## Pd$_3$ThSe$_4$ (space group Pm$\bar{3}$n), (211) surface
r2SCAN+rVV10 results
surface energy: 0.9 J/m2

## ZrPdPt (space group I4mm)
r2SCAN+rVV10 results
volume: 17 Å³/atom

## CuP4Se3Cl (space group P21/c)
r2SCAN+rVV10 results
density: 3.53 g/cm³
energy above competing phases: 18 meV/atom
cohesive energy: 3.32 eV/atom

## NaInGe2O6 (space group C2/c)
r2SCAN meta-GGA results
volume: 13 Å³/atom
measured: volume = 12.54 Å³/atom (293 K, diffraction)

## diamond (C) containing 10^19 B atoms/cm³, synthesized in 10^−1 bar of hydrogen at 1700 °C and subsequently heat-treated at 600 °C
VASP (PBEsol) results
remark: hydrogen from H2 or its compound with the anion, whichever gives it the lower chemical potential
log10 of the holes per cm³: 17.73
log10 of the solubility per cm³: 20.32
supersaturation: -1.09 eV

## Ca$_3$La$_8$N$_9$H$_2$ (space group C2/m), (312) surface
r2SCAN+rVV10 results
work function: 2.0 eV

## BN: monolayer hexagonal BN with 3 C and 1 O added, and 3 B removed, structure 7c2741
Our DFT code (PBEsol) results
energy from the start: -1.72 eV

## K$_2$GeTeO$_6$ (space group R3)
r2SCAN meta-GGA results
energy of formation: -1.7 eV/atom

## Si: the Si(001) surface with 3 Ge and 1 Si added, structure 437f9e
Our DFT code (PBEsol) results
energy from the start: -1.28 eV

## YPdTe (space group F$\bar{4}$3m), (331) surface
r2SCAN+rVV10 results
surface energy: 0.7 J/m2

## KCoO$_2$ (space group P4/nmm)
r2SCAN+U results
largest atomic moment: 2.68 μB
magnetisation: 0.00 T

## Sr2Ni3 (space group P-3m1)
DFT (PBE) results
net moment: 0.0 μB/atom

## MgBeSe$_2$ (space group I$\bar{4}$2d)
HSE06 hybrid DFT results
theoretical band gap: 3.6 eV

## K$_2$BeO$_2$ (space group P2$_1$/c), (001) surface
r2SCAN+rVV10 results
surface energy: 0.5 J/m2

## CsAu4InS4 (space group P42/nmc)
r2SCAN+rVV10 results
theoretical band gap: 2.1 eV

## iridium ditelluride (space group C2/m)
r2SCAN meta-GGA results
density: 10.21 g/cm³
energy above competing phases: -60 meV/atom
cohesive energy: 4.23 eV/atom
states at Fermi level: 0.17 per eV per atom
measured: IrTe2 (P-3m1): density = 10.3 g/cm³ (X-ray density)

## NiPtBe$_2$ (space group Fm$\bar{3}$m)
DFT (PBE) results
net moment: 0.0 μB/atom

## 10-µm-thick 2H-AlN drift layer doped to 6 × 10¹⁶ cm⁻³
DFT (PBEsol) results
energy above the binaries: 0.0 meV per atom

## NaLi3SiO4 (space group P1)
r2SCAN meta-GGA results
theoretical band gap: 4.3 eV

## alpha-lithium aluminium oxide (space group R$\bar{3}$m)
HSE06 hybrid DFT results
theoretical least direct gap: 8.54 eV

## Pd$_3$Tl (space group Fm$\bar{3}$m)
r2SCAN meta-GGA results
net moment: 0.0 μB/atom

## EuAl2Ge2 (space group P-3m1)
a learned potential, on slabs that it relaxed and DFT didn't results
mean surface energy of the equilibrium shape, from slabs that a learned potential relaxed and DFT didn't: 0.77 J/m²
share of the equilibrium shape on its main form of face, from slabs that a learned potential relaxed and DFT didn't: 83 %
flatness of the equilibrium shape, from slabs that a learned potential relaxed and DFT didn't: 1
elongation of the equilibrium shape, from slabs that a learned potential relaxed and DFT didn't: 1.13
sphericity of the equilibrium shape, from slabs that a learned potential relaxed and DFT didn't: 0.86

## ThCu$_2$GeSi (space group I4mm)
r2SCAN meta-GGA results
volume: 17 Å³/atom

## KLiPt (space group P4/nmm)
r2SCAN+rVV10 results
net moment: 0.0 μB/atom